α-cesium fluorosulfite [No. 62], (001) in-plane biaxial strain of -3%
functional: PET-OMat-S (machine-learned potential)
strain energy per atom: 3.308 meV per atom
half-trace of the in-plane stress tensor (compression negative): -0.716 GPa

CuAgCeGe2 [No. 119]
functional: r2SCAN
calculated VBM–CBM gap: 0.00 eV

GaInSc3N5 [No. 160]
functional: PBE
average electron effective mass: 0.54 m_0

PdPtTi6 [No. 123]
functional: WC
magnetization M: 0.16 Bohr magnetons per atom

Mg2GeSiO6 [No. 9], +3.6% [010] uniaxial strain
functional: r2SCAN
largest Si–ligand distance in the first coordination shell: 1.656 angstrom
average lateral strain: -0.921 %

TiZrBa2O6 [No. 123], -1% [001] uniaxial strain
functional: rigid-ion Morse (force field)
cell volume per atom: 13.8 Å^3/atom

IrCoGe2 [P21]
functional: PET-OMat-S (machine-learned potential)
formation energy: -0.18 eV/atom

2H delafossite silver indium oxide, ε_biax = -3% in the (0001) plane, all other strains zero
functional: PBE
calculated VBM–CBM gap: 0.32 eV
measured: unstrained AgInO2 (α, delafossite, R-3m): band gap = 1.9 eV

mercury sulfide (HgS) [No. 186], ε_biax = -1.5% in the (10-10) plane, all other strains zero
functional: SevenNet-l3i5+D3(BJ) (machine-learned potential)
strain energy per atom: 4.450 meV per atom
half-trace of the in-plane stress tensor (compression negative): -1.886 GPa

Sb2Se2Te, freestanding sheet
functional: HSE06@PBE
electron affinity (EA): 4.49 eV

Al2GaN3 [No. 156], P3m1 ordered phase, 17% dissimilar pairs
functional: HSE06@PBE
calculated VBM–CBM gap: 4.47 eV
measured: Al2GaN3 (alloy, P63mc): band gap = 4.87 eV (film, optical transmittance and reflectance)

TiZrSiGe [No. 6]
functional: PBE
near-Fermi-level density of states (DOS, window half-width ≈ 0.2 eV): 0.282 states/eV per atom